First-principles data

When orthorhombic V₆B₃C (space group No. 38) (using the Mo₆B₃C cell parameters) is calculated with HSE12, the computed band gap Eg is 0.00 eV.

We ran DD-RSH-CAM on trigonal SrSnV₂O₈ (space group No. 164) ((112̄0)-plane biaxial strain: -4.5%, cell clamped out of plane) and found that its computed band gap Eg is 6.97 eV.

When tetragonal MnFe₂Ni (space group No. 139) is calculated with r2SCAN-L, the computed band gap Eg is 0.00 eV.

When LaYPtPd (space group F-43m) is calculated with r2SCAN, the computed band gap Eg is 0.00 eV.

We ran HSE06 on CuAu-type In₀.₅Ga₀.₅P (+1% strain along the [001] axis, no transverse cell relaxation) and found that its computed band gap Eg is 1.73 eV. Experiment gives unstrained In0.5Ga0.5P (alloy, F-43m) a band gap of 1.85 eV (direct).

We ran HSE06 on monoclinic Sn₂HfTe₆ (space group No. 12) and found that its computed band gap Eg is 0.00 eV.

When SrNi2As2 (space group I4/mmm) (-1.5% biaxial strain in the (100) plane) is calculated with optB88-vdW, the computed band gap Eg is 0.00 eV. In experiments on unstrained SrNi2As2 (I4/mmm), the band gap is 0 eV (a metal, no gap).

We ran r2SCAN on orthorhombic MnCoNi₄ (space group No. 25) (under 10 GPa pressure) and found that its computed band gap Eg is 0.00 eV.

We ran HSE06 on orthorhombic VWCN (space group No. 31) and found that its computed band gap Eg is 0.00 eV.

When monoclinic CaPb₂Br₅Cl (space group No. 8) is calculated with LDA, the computed band gap Eg is 3.09 eV.

We ran rev-vdW-DF2 on AgBrCl (space group P21/m) and found that its computed band gap Eg is 0.00 eV.

When AgCuSb2 (space group Amm2) is calculated with r2SCAN, the computed band gap Eg is 0.00 eV.

When tetragonal ordered Ba₀.₅Ca₀.₅FBr (space group No. 99) is calculated with DD-r2SCANH, the computed band gap Eg is 7.15 eV.

When monoclinic In₂AlAs₂Sb (space group No. 8) is calculated with HSE06, the computed band gap Eg is 0.78 eV.

When triclinic ordered HgAs₀.₂₅P₁.₇₅ (space group No. 1) is calculated with HISS, the computed band gap Eg is 2.16 eV.

When chalcopyrite LiGaTe2 (space group I-42d) is calculated with PBEsol, the computed band gap Eg is 1.68 eV. In the lab, LiGaTe2 (I-42d) shows a band gap of 2.31 eV (chalcopyrite).

We ran SCAN on rhombohedral RuAl (ruthenium monoaluminide) (space group No. 166) and found that its computed band gap Eg is 0.00 eV. In the lab, RuAl (Pm-3m) shows a band gap of 0 eV (metallic, no gap).

When Ba3MgO4 (space group Pmmm) is calculated with r2SCAN+D4, the computed band gap Eg is 2.06 eV.

When monoclinic AuSn₂Bi (space group No. 12) is calculated with HSE06, the computed band gap Eg is 0.00 eV.

We ran r2SCAN on Zn2PbO4 (space group Cmmm) and found that its computed band gap Eg is 0.27 eV.

When rhombohedral ordered Sc₀.₅Ga₀.₅N (space group No. 166) is calculated with DD-RSH-CAM, the computed band gap Eg is 2.80 eV.

We ran GW (G0W0@PBE) on orthorhombic K₂PdS₂ (space group No. 71) and found that its computed band gap Eg is 2.47 eV.

When monoclinic CaCuF₄ (space group No. 14) is calculated with HSE06, the computed band gap Eg is 5.16 eV.

We ran HSE06 on monoclinic MoP₂ (molybdenum diphosphide) (space group No. 12) (ε_biax = -3% in the (001) plane) and found that its computed band gap Eg is 0.00 eV. In the lab, unstrained MoP2 (orthorhombic Cmc21) shows a band gap of 0 eV (metallic, no gap).

We ran RS-DDH on Rb2Na2SeTe (space group P4mm) (on the lattice of K2Na2SeTe) and found that its computed band gap Eg is 3.67 eV.

When tetragonal Fe₂Ni₃Pt (space group No. 123) is calculated with MS-PBEl, the computed band gap Eg is 0.00 eV.

When monoclinic ordered KAlSe₁.₅Te₀.₅ (space group No. 5) is calculated with DD-r2SCANH, the computed band gap Eg is 4.37 eV.

When orthorhombic Ta₂PtPd (space group No. 65) ((001)-plane biaxial strain: +1.5%, cell clamped out of plane) is calculated with HSE06, the computed band gap Eg is 0.00 eV.

When MgTi2O4 (space group Fd-3m) is calculated with vdW-DF-C09, the computed band gap Eg is 0.00 eV.

When orthorhombic RuAl₂ (space group No. 70) (under 8 GPa pressure) is calculated with HSE06@PBE, the computed band gap Eg is 0.56 eV. As measured, RuAl2 (Fddd) at ambient pressure has a band gap of 0.3 eV (polycrystal, 95% dense, Arrhenius fit of resistivity above 500 K).

We ran rev-vdW-DF2 on tetragonal Hf₂Ir (space group No. 140) and found that its computed band gap Eg is 0.00 eV.

We ran SOGGA on monoclinic InAl₂GaAsBi₃ (space group No. 6) (under 3 GPa pressure) and found that its computed band gap Eg is 0.00 eV.